Simulation summary

Crystal & Symmetry & Functional & Remark & Result & lab value \\
\hline
orthorhombic ScK3Sb2 & Ibam & r2SCAN+rVV10 & - & theoretical direct band gap 1.33 eV; bandgap calculated with spin–orbit coupling (SOC) 1.30 eV & - \\
Pr3DyO6 & R-3 & DFT-HSE06 & 4f levels left out & theoretical direct band gap 5.42 eV & - \\
monoclinic Ba(C2H2O4)(C2O4)·2H2O & C2/c & PBE0 & - & theoretical direct band gap 5.80 eV; ρ 2.58 g/cc; E_compound − E_competing phases 74 meV atom⁻¹ & - \\
CdAlBiTe & Pmn21 & DFT-HSE06 & - & theoretical direct band gap 0.78 eV; bandgap calculated with spin–orbit coupling (SOC) 0.33 eV & - \\
tetragonal Ti3Sr4O10 & I4/mmm & DFT-r2SCAN & - & theoretical direct band gap 2.61 eV & - \\
monoclinic Ba2GeTe2S2 & P21/m & DFT-HSE06 & - & theoretical direct band gap 1.78 eV; bandgap calculated with spin–orbit coupling (SOC) 1.49 eV & - \\
orthorhombic SnZrTe4 & Cmc21 & DFT-HSE06 & - & theoretical direct band gap 0.84 eV; bandgap calculated with spin–orbit coupling (SOC) 0.63 eV & - \\
monoclinic ThK2O3 & C2/c & DFT-HSE06 & - & theoretical direct band gap 5.26 eV & - \\
orthorhombic PdNa2S2 & Cmc21 & DFT-HSE06 & - & theoretical direct band gap 2.60 eV; bandgap calculated with spin–orbit coupling (SOC) 2.03 eV & - \\
Ca4ZnO5 & I4 & DFT-HSE06 & - & theoretical direct band gap 4.94 eV & - \\
orthorhombic AlNa3As2 & Ibam & DFT-HSE06 & - & theoretical direct band gap 1.75 eV; bandgap calculated with spin–orbit coupling (SOC) 1.64 eV & - \\
In2TeSe & R3m & DFT-HSE06 & - & theoretical direct band gap 0.80 eV; bandgap calculated with spin–orbit coupling (SOC) 0.72 eV & - \\
rhombohedral LaKS2 & R-3m & DFT-HSE06 & - & theoretical direct band gap 3.83 eV; bandgap calculated with spin–orbit coupling (SOC) 3.48 eV; ρ 3.45 g/cc; E_compound − E_competing phases -129 meV atom⁻¹ & LaKS2 (R-3m): band gap 3.82 eV (doped, band edge in photoluminescence excitation) \\
tetragonal InNaSe2 & I-42d & DFT-HSE06 & - & theoretical direct band gap 2.34 eV & - \\
monoclinic BiAgKCl5 & C2/c & HSEsol & - & theoretical direct band gap 3.50 eV; bandgap calculated with spin–orbit coupling (SOC) 2.71 eV; ρ 3.58 g/cc; E_compound − E_competing phases 19 meV atom⁻¹ & - \\
trigonal RhLaTeO6 & P-31c & DFT-HSE06 & - & theoretical direct band gap 4.15 eV & - \\
MgHg4Te5 & P3m1 & DFT-HSE06 & - & theoretical direct band gap 0.29 eV; bandgap calculated with spin–orbit coupling (SOC) 0.00 eV & - \\
monoclinic Sn4(CO3)Cl6·H2O & P21/m & DFT-HSE06 & - & theoretical direct band gap 3.86 eV & - \\
orthorhombic GaCa3As3 & Pnma & DFT-HSE06 & - & theoretical direct band gap 1.00 eV; bandgap calculated with spin–orbit coupling (SOC) 0.92 eV & - \\
orthorhombic NaNdC2O6 & Pmc21 & DFT-r2SCAN & 4f levels left out & theoretical direct band gap 5.47 eV & - \\
orthorhombic VMnNaO4 & Pnma & DFT-HSE06 & - & theoretical direct band gap 3.30 eV & - \\
HgIn4As4Se & R3m & r2SCANh & - & theoretical direct band gap 0.39 eV; ρ 6.06 g/cc; E_compound − E_competing phases 3 meV atom⁻¹ & - \\
K2NiF4-type Ca2GeO4 & - & DFT-HSE06 & - & theoretical direct band gap 5.70 eV & - \\
rhombohedral IrSc6O12 & R-3 & DFT-HSE06 & - & theoretical direct band gap 2.13 eV & - \\
NaCrSi2O6 & C2/c & DFT-HSE06 & - & theoretical direct band gap 4.96 eV; ρ 3.58 g/cc; E_compound − E_competing phases -21 meV atom⁻¹ & density 3.56 g/cm³ (kosmochlor) \\
monoclinic GaSrLiN2 & P21/c & DFT-HSE06 & - & theoretical direct band gap 3.06 eV; bandgap calculated with spin–orbit coupling (SOC) 3.05 eV & - \\
Ca2Ge3O8 & C2/m & DFT-HSE06 & - & theoretical direct band gap 5.35 eV; bandgap calculated with spin–orbit coupling (SOC) 5.03 eV & - \\
tetragonal In2TeS2 & I41md & DFT-HSE06 & - & theoretical direct band gap 2.50 eV; bandgap calculated with spin–orbit coupling (SOC) 2.37 eV & - \\
rhombohedral AlLu3O6 & R-3 & DFT-HSE06 & - & theoretical direct band gap 6.26 eV & - \\
Ruddlesden–Popper Sn2Sr3O7 & Cmc21 & DFT-HSE06 & - & theoretical direct band gap 4.26 eV & - \\
Ba5Tl2I2 & Cmce & DFT-HSE06 & - & theoretical direct band gap 0.25 eV & - \\
tetragonal Ga2SbP & I-42d & DFT-HSE06 & - & theoretical direct band gap 1.71 eV & - \\